NiCu intermetallic (P-6m2) by GGA-PBEsol -> lattice parameter along the a axis 2.467 angstrom, c-axis length 4.097 angstrom, D<sub>calc</sub> 9.398 g/cm3, average distance from each atom to its closest neighbor 2.467 angstrom
GeCSi6 (Pm) by GGA-PBE -> lattice parameter along the a axis 6.101 angstrom, cell length b 3.663 angstrom, c-axis length 6.443 angstrom, D<sub>calc</sub> 2.920 g/cm3, average distance from each atom to its closest neighbor 2.164 angstrom, cell angle beta (conventional cell) 90.45 deg
CoGa3 (P42/mnm) by GGA-PBEsol -> lattice parameter along the a axis 6.168 angstrom, c-axis length 6.352 angstrom, D<sub>calc</sub> 7.369 g/cm3, average distance from each atom to its closest neighbor 2.341 angstrom, distance from gallium to the closest atom in its first coordination shell 2.337 angstrom, maximum distance from Ga to its first-shell neighbors 2.849 angstrom; vs observed: a = 6.26, c = 6.26 Å (diffraction)
tantalum niobium boride (TaNb<sub>2</sub>B<sub>2</sub>) (P4/mbm) by r²SCAN -> lattice parameter along the a axis 6.195 angstrom, c-axis length 3.304 angstrom, D<sub>calc</sub> 10.18 g/cm3, average distance from each atom to its closest neighbor 2.235 angstrom, distance from tantalum to the closest atom in its first coordination shell 2.524 angstrom, maximum distance from Ta to its first-shell neighbors 2.816 angstrom
tungsten vanadium silicide (WVSi<sub>2</sub>) (Pmm2), +2.4% isotropic strain within the (010) plane by GGA-PBE -> lattice parameter along the a axis 3.116 angstrom, cell length b 3.641 angstrom, c-axis length 5.082 angstrom, D<sub>calc</sub> 8.378 g/cm3, average distance from each atom to its closest neighbor 2.504 angstrom, distance from vanadium to the closest atom in its first coordination shell 2.482 angstrom
ZrTi3Si4 (Pmm2) by GGA-PBEsol (remark: doubtful) -> lattice parameter along the a axis 3.656 angstrom, cell length b 7.463 angstrom, c-axis length 4.466 angstrom, average distance from each atom to its closest neighbor 2.601 angstrom
CoFe intermetallic (Pmm2) by GGA-PBEsol -> lattice parameter along the a axis 2.782 angstrom, cell length b 3.954 angstrom, c-axis length 7.907 angstrom, D<sub>calc</sub> 8.764 g/cm3, average distance from each atom to its closest neighbor 2.406 angstrom, distance from cobalt to the closest atom in its first coordination shell 2.393 angstrom; vs observed: CoFe (phase not stated): density 8.3 g/cm³ (Permendur, nominal 50% Co)
wurtzite AlN (P6<sub>3</sub>mc) by r²SCAN -> lattice parameter along the a axis 3.107 angstrom, c-axis length 4.979 angstrom, D<sub>calc</sub> 3.271 g/cm3, average distance from each atom to its closest neighbor 1.888 angstrom, distance from nitrogen to the closest atom in its first coordination shell 1.888 angstrom, maximum distance from N to its first-shell neighbors 1.900 angstrom; vs observed: a = 3.111, c = 4.978 Å (wurtzite, bulk macrocrystals), density 3.3 g/cm³ (ceramic, AlN > 97%)
YBiGa2O6 (R3) by GGA-PBE -> lattice parameter along the a axis 5.523 angstrom, c-axis length 13.81 angstrom, D<sub>calc</sub> 7.284 g/cm3, average distance from each atom to its closest neighbor 2.044 angstrom
W4CoCu (R-3m) by GGA-PBEsol -> lattice parameter along the a axis 4.204 angstrom, c-axis length 18.44 angstrom, D<sub>calc</sub> 15.14 g/cm3, average distance from each atom to its closest neighbor 2.426 angstrom
NaLi3Ta2Nb2O12 (Cm), +1.5% biaxial strain in the (001) plane by GGA-PBE -> lattice parameter along the a axis 13.67 angstrom, cell length b 6.981 angstrom, c-axis length 7.714 angstrom, D<sub>calc</sub> 4.239 g/cm3, average distance from each atom to its closest neighbor 1.922 angstrom, distance from oxygen to the closest atom in its first coordination shell 1.786 angstrom
titanium platinum silicide (Ti<sub>3</sub>PtSi<sub>4</sub>) (Pm), -1.5% isotropic strain within the (001) plane by GGA-PBEsol -> lattice parameter along the a axis 4.849 angstrom, cell length b 3.661 angstrom, c-axis length 6.476 angstrom, D<sub>calc</sub> 6.517 g/cm3, average distance from each atom to its closest neighbor 2.440 angstrom, distance from platinum to the closest atom in its first coordination shell 2.411 angstrom
Sn<sub>2</sub>GePb<sub>5</sub> (P3m1), +1.5% axial strain in the [0001] direction by GGA-PBEsol -> lattice parameter along the a axis 4.680 angstrom, c-axis length 31.41 angstrom, D<sub>calc</sub> 7.504 g/cm3, average distance from each atom to its closest neighbor 2.851 angstrom, distance from germanium to the closest atom in its first coordination shell 2.754 angstrom, maximum distance from Ge to its first-shell neighbors 2.821 angstrom
W<sub>3</sub>MoS<sub>4</sub>Se<sub>4</sub> (Pm), -1.5% axial strain in the [010] direction by PBE+D3(BJ) -> lattice parameter along the a axis 5.579 angstrom, cell length b 3.167 angstrom, c-axis length 12.52 angstrom, D<sub>calc</sub> 8.192 g/cm3, average distance from each atom to its closest neighbor 2.442 angstrom, distance from selenium to the closest atom in its first coordination shell 2.518 angstrom
lead cadmium sulfide (PbCdS<sub>2</sub>) (P3m1), under an applied pressure of 1.5 GPa by GGA-PBE -> lattice parameter along the a axis 4.200 angstrom, c-axis length 7.754 angstrom, D<sub>calc</sub> 5.380 g/cm3, average distance from each atom to its closest neighbor 2.613 angstrom, distance from sulfur to the closest atom in its first coordination shell 2.543 angstrom, maximum distance from S to its first-shell neighbors 2.766 angstrom
CuCrNI (R3m) by rev-vdW-DF2 (remark: not the ground state) -> lattice parameter along the a axis 3.426 angstrom, c-axis length 20.74 angstrom, D<sub>calc</sub> 6.060 g/cm3, average distance from each atom to its closest neighbor 2.127 angstrom, distance from copper to the closest atom in its first coordination shell 1.916 angstrom, maximum distance from Cu to its first-shell neighbors 1.916 angstrom
YAu2Tl (Fm-3m), at 1.5 GPa by r²SCAN -> lattice parameter along the a axis 7.004 angstrom, D<sub>calc</sub> 13.29 g/cm3, average distance from each atom to its closest neighbor 3.033 angstrom, distance from thallium to the closest atom in its first coordination shell 3.033 angstrom, maximum distance from Tl to its first-shell neighbors 3.033 angstrom, volume change -1.704 %
In<sub>4</sub>SeS<sub>3</sub> (P-3m1), +1% isotropic strain within the (0001) plane by r²SCAN+D3(BJ) -> lattice parameter along the a axis 3.948 angstrom, c-axis length 32.68 angstrom, D<sub>calc</sub> 4.777 g/cm3, average distance from each atom to its closest neighbor 2.561 angstrom, distance from sulfur to the closest atom in its first coordination shell 2.539 angstrom, maximum distance from S to its first-shell neighbors 2.539 angstrom
MgSnSeTe (P4/mmm) by GGA-PBE -> lattice parameter along the a axis 4.226 angstrom, c-axis length 6.107 angstrom, D<sub>calc</sub> 5.323 g/cm3, average distance from each atom to its closest neighbor 2.988 angstrom, distance from magnesium to the closest atom in its first coordination shell 2.988 angstrom, maximum distance from Mg to its first-shell neighbors 3.053 angstrom
Hf<sub>5</sub>GaSn<sub>3</sub> intermetallic (P6<sub>3</sub>/mcm), -1% axial strain in the [1-100] direction by GGA-PBEsol -> lattice parameter along the a axis 8.481 angstrom, c-axis length 5.765 angstrom, D<sub>calc</sub> 12.11 g/cm3, average distance from each atom to its closest neighbor 2.810 angstrom, distance from tin to the closest atom in its first coordination shell 2.912 angstrom, maximum distance from Sn to its first-shell neighbors 3.625 angstrom; vs observed: unstrained Hf5GaSn3 (P63/mcm): a = 8.556, c = 5.786 Å (single crystal, single-crystal X-ray diffraction)
tantalum aluminum carbide (Ta<sub>3</sub>AlC<sub>2</sub>) (P6<sub>3</sub>/mmc), -2% isotropic strain within the (0001) plane by GGA-PBE -> lattice parameter along the a axis 3.039 angstrom, c-axis length 19.53 angstrom, D<sub>calc</sub> 12.63 g/cm3, average distance from each atom to its closest neighbor 2.296 angstrom, distance from tantalum to the closest atom in its first coordination shell 2.177 angstrom, maximum distance from Ta to its first-shell neighbors 2.203 angstrom; vs observed: unstrained Ta3AlC2 (MAX phase, P63/mmc): a = 3.09, c = 19.15 Å; unstrained Ta3AlC2 (P63/mmc): density 12.2 g/cm³ (theoretical density from lattice parameters)
Mo4GaSe8 (F-43m) by GGA-PBEsol -> lattice parameter along the a axis 10.12 angstrom, D<sub>calc</sub> 6.947 g/cm3, average distance from each atom to its closest neighbor 2.442 angstrom, distance from selenium to the closest atom in its first coordination shell 2.419 angstrom, maximum distance from Se to its first-shell neighbors 2.703 angstrom; vs observed: a = 10.178 Å (300 K, diffraction)
scandium indium nitride (Sc<sub>5</sub>In<sub>2</sub>N<sub>7</sub>) (Immm), -2.4% axial strain in the [100] direction by GGA-PBEsol -> lattice parameter along the a axis 3.134 angstrom, cell length b 4.562 angstrom, c-axis length 22.41 angstrom, D<sub>calc</sub> 5.726 g/cm3, average distance from each atom to its closest neighbor 2.215 angstrom, distance from scandium to the closest atom in its first coordination shell 2.178 angstrom
GdRuNiSi2 (I-4m2), +2.25% uniaxial strain along [001] by GGA-PBE -> lattice parameter along the a axis 3.962 angstrom, c-axis length 10.30 angstrom, D<sub>calc</sub> 7.669 g/cm3, average distance from each atom to its closest neighbor 2.508 angstrom, distance from silicon to the closest atom in its first coordination shell 2.365 angstrom, maximum distance from Si to its first-shell neighbors 2.565 angstrom
K4PCl (R-3m) by GGA-PBEsol -> lattice parameter along the a axis 5.524 angstrom, c-axis length 25.40 angstrom, D<sub>calc</sub> 1.653 g/cm3, average distance from each atom to its closest neighbor 3.174 angstrom
KAgO (I4/mmm) by r²SCAN -> lattice parameter along the a axis 9.843 angstrom, c-axis length 5.450 angstrom, D<sub>calc</sub> 4.100 g/cm3, average distance from each atom to its closest neighbor 2.261 angstrom; vs observed: a = 9.925, c = 5.458 Å; KAgO (tetragonal, I-4): density 4.01 g/cm³ (directly measured density)
anti-CdCl2-type Cs2O (R-3m), -1.5% biaxial strain in the (0001) plane by GGA-PBEsol -> lattice parameter along the a axis 4.063 angstrom, c-axis length 20.99 angstrom, D<sub>calc</sub> 4.678 g/cm3, average distance from each atom to its closest neighbor 2.804 angstrom, distance from cesium to the closest atom in its first coordination shell 2.804 angstrom, maximum distance from Cs to its first-shell neighbors 2.804 angstrom; vs observed: unstrained Cs2O (R-3m): a = 4.256, c = 18.99 Å (X-ray powder diffraction), density 4.65 g/cm³
tin oxide (SnO) (Pmn2<sub>1</sub>), +1.2% isotropic strain within the (010) plane by rVV10 -> lattice parameter along the a axis 3.450 angstrom, cell length b 5.850 angstrom, c-axis length 3.974 angstrom, D<sub>calc</sub> 5.577 g/cm3, average distance from each atom to its closest neighbor 2.162 angstrom, distance from oxygen to the closest atom in its first coordination shell 2.162 angstrom; vs observed: unstrained SnO (tetragonal, P4/nmm): density 6.446 g/cm³ (273 K)
gallium aluminum antimonide (GaAlSb<sub>2</sub>) (Cm), Cm ordering, 56% unlike pairs by r²SCAN -> lattice parameter along the a axis 14.44 angstrom, cell length b 4.361 angstrom, c-axis length 12.31 angstrom, D<sub>calc</sub> 4.834 g/cm3, average distance from each atom to its closest neighbor 2.663 angstrom, cell angle beta (conventional cell) 115.2 deg
SnZnTe2, sheet by GGA-PBEsol -> lattice parameter along the a axis 4.243 angstrom, average distance from each atom to its closest neighbor 2.688 angstrom, out-of-plane distance between the outermost atoms 5.032 angstrom, distance from tin to the closest atom in its first coordination shell 2.723 angstrom, maximum distance from Sn to its first-shell neighbors 2.922 angstrom
Zn<sub>2</sub>SeTe (R3m), +1% isotropic strain within the (0001) plane by GGA-PBEsol -> lattice parameter along the a axis 4.186 angstrom, c-axis length 20.16 angstrom, D<sub>calc</sub> 5.492 g/cm3, average distance from each atom to its closest neighbor 2.498 angstrom, distance from tellurium to the closest atom in its first coordination shell 2.593 angstrom, maximum distance from Te to its first-shell neighbors 2.627 angstrom
YBaCuFeO5 (P4mm) by GGA-PBE -> lattice parameter along the a axis 3.894 angstrom, c-axis length 7.815 angstrom, D<sub>calc</sub> 5.963 g/cm3, average distance from each atom to its closest neighbor 2.083 angstrom, distance from barium to the closest atom in its first coordination shell 2.790 angstrom, maximum distance from Ba to its first-shell neighbors 2.958 angstrom; vs observed: a = 3.86, c = 7.64 Å